First-principles data

crystal  symmetry  system  theory  theoretical smallest direct gap [eV]  measured
LiSSeY  No. 35  -  GW (G0W0@PBEsol)  3.176  -
ordered Sn0.25Si0.75  No. 160  (0001) in-plane biaxial strain of -0.8%  DFT-HSE06  1.068  -
ordered ZnS0.25Se0.25Te0.5  No. 8  uniaxially strained by +3% along [010], zero transverse strain  DFT-PBEsol  0.306  -
AsSeCl  P63mc  -  LDA (VWN)  1.071  -
stannite Cu2ZnSiTe4  I-42m  at 3 GPa  MS1  0.679  Cu2ZnSiTe4 (tetragonal, I-42m) at ambient pressure: band gap = 1.47 eV
OPb  No. 186  -  rVV10  1.822  OPb (P4/nmm): smallest direct gap = 2.84 eV (300 K, optical absorption)
ordered Hf0.5Zr0.5GeO4  No. 119  (100) in-plane biaxial strain of +1.6%  DFT-HSE06  6.062  -
BGaP2  No. 115  ε_[001] = -0.5%, uniaxial  GLLB-SC  1.201  -